First-principles data

Task: estimate the GGA-PBEsol result for TaSiC2 (space group R3m).
Answer: cell volume per atom 12 Å³ per atom

Q: What does r²SCAN give for LaHO2 (space group P2_1/m) (-1.5% (001) biaxial strain)?
A: The cell volume per atom is 13 Å³ per atom.

Task: estimate the SevenNet-0 (machine-learned potential) result for dolomite-type BaB2TiO6.
Answer: cell volume per atom 12 Å³ per atom
As measured, BaB2TiO6 (R-3) has a volume of 11.92 Å³/atom (diffraction).

Q: What does PET-OMat-S (machine-learned potential) give for TiPdSi2 (space group Pmc2_1)?
A: The cell volume per atom is 15 Å³ per atom.

Task: estimate the GGA-PBE result for kieserite-type MgH2SeO5 (space group C2/c).
Answer: cell volume per atom 11 Å³ per atom

Task: estimate the MACE-MPA-0 (machine-learned potential) result for TbAs (terbium monoarsenide) (space group Fm-3m) (uniaxial strain ε = +1% along [110]).
Answer: cell volume per atom 25 Å³ per atom
As measured, unstrained TbAs (Fm-3m) has a volume of 24.69 Å³/atom (diffraction).

Task: estimate the PET-MAD-S 1.6+D3(BJ) (machine-learned potential) result for ScInN2 (space group C2/m) (+1% biaxial strain in the (001) plane).
Answer: cell volume per atom 12 Å³ per atom

Task: estimate the PET-OMat-S (machine-learned potential) result for L12 TiCo3 (-1% (110) biaxial strain).
Answer: cell volume per atom 11 Å³ per atom
When unstrained TiCo3 (Pm-3m) is measured, the volume is 11.38 Å³/atom (diffraction).

Task: estimate the PET-OMat-S (machine-learned potential) result for ZrTaCN (space group R3m) (+3% (0001) biaxial strain).
Answer: cell volume per atom 12 Å³ per atom

Task: estimate the LDA result for LaPb3 (space group Pm-3m).
Answer: cell volume per atom 28 Å³ per atom
In experiments on it, the volume is 30.16 Å³/atom (diffraction).

Task: estimate the PET-OMat-S (machine-learned potential) result for orthorhombic NiGe (space group Pnma).
Answer: cell volume per atom 14 Å³ per atom
Measurements on it find a volume of 13.40 Å³/atom (diffraction).

Q: What does GGA-PBE give for CoNbMo2O10 (space group P4mm) (remark: doubtful)?
A: The cell volume per atom is 14 Å³ per atom.

Task: estimate the PBE+D3(BJ) result for Mo3SnS5Se3 (space group P3m1) (uniaxial strain ε = -2% along [11-20]).
Answer: cell volume per atom 19 Å³ per atom

Q: What does LDA give for AgInAsCl (space group P3m1) (-1% (0001) biaxial strain)?
A: The cell volume per atom is 26 Å³ per atom.

Task: estimate the GGA-PBEsol result for HfMo2 (space group Fd-3m) (uniaxial strain ε = -0.5% along [110]).
Answer: cell volume per atom 17 Å³ per atom
Experimentally, unstrained HfMo2 (Fd-3m) has a volume of 17.97 Å³/atom (diffraction).

Task: estimate the Stillinger-Weber (force field) result for ordered HgS0.75Te0.25 (space group I-42m) (ordered variant in Fmm2).
Answer: cell volume per atom 27 Å³ per atom

Task: estimate the SevenNet-0 (machine-learned potential) result for AgThCuS3 (space group Cmcm).
Answer: cell volume per atom 22 Å³ per atom

Q: What does SevenNet-l3i5 (machine-learned potential) give for Sr2Cu3O4Br2 (space group I4/mmm) (uniaxial strain ε = +1% along [001])?
A: The cell volume per atom is 19 Å³ per atom.
In experiments on unstrained Sr2Cu3O4Br2 (I4/mmm), the volume is 18.22 Å³/atom (diffraction).

Q: What does PET-OMAD-S (machine-learned potential) give for GaAlBN3 (space group P3m1)?
A: The cell volume per atom is 9 Å³ per atom.

Task: estimate the GGA-PBE result for LuLaRu6Si4 (space group P6/mmm) (at 3 GPa).
Answer: cell volume per atom 16 Å³ per atom

Task: estimate the PET-OMat-S (machine-learned potential) result for La2PtSi6 (space group Amm2) (-0.8% (001) biaxial strain).
Answer: cell volume per atom 20 Å³ per atom

Task: estimate the MACE-MPA-0+D3(BJ) (machine-learned potential) result for GaAlAs2 (space group R3m).
Answer: cell volume per atom 23 Å³ per atom

Task: estimate the r²SCAN result for marcasite ferrous disulfide.
Answer: cell volume per atom 14 Å³ per atom
Measurements on it find a volume of 13.61 Å³/atom (diffraction).

Task: estimate the GGA-PBE result for ordered InP0.5Sb0.5 (space group P3m1) (uniaxial strain ε = +1% along [0001]).
Answer: cell volume per atom 31 Å³ per atom

Task: estimate the PBE+D3(BJ) result for CdZnAsI (space group P3m1).
Answer: cell volume per atom 29 Å³ per atom

Task: estimate the GGA-PBEsol result for CdRh2O4 (space group Fd-3m).
Answer: cell volume per atom 12 Å³ per atom

Task: estimate the r2SCAN+rVV10 result for TiS2 (titanium disulphide) (space group P-3m1) (+3% (0001) biaxial strain).
Answer: cell volume per atom 20 Å³ per atom
When unstrained TiS2 (P-3m1) is measured, the volume is 19.14 Å³/atom (diffraction).

Q: What does GGA-PBEsol give for K4AgAuBiSb (space group Cm)?
A: The cell volume per atom is 34 Å³ per atom.

Q: What does r²SCAN give for Ga2Al2N3Sb (space group Pm)?
A: The cell volume per atom is 15 Å³ per atom.

Task: estimate the GGA-PBEsol result for P2O2Se (space group I4/mmm).
Answer: cell volume per atom 12 Å³ per atom

Q: What does LDA give for Ti2CSi (space group Pmmn) (at 3 GPa)?
A: The cell volume per atom is 12 Å³ per atom.

Task: estimate the PBE+D3(BJ) result for TiSnS4 (space group P3m1) (at 0.5 GPa).
Answer: cell volume per atom 20 Å³ per atom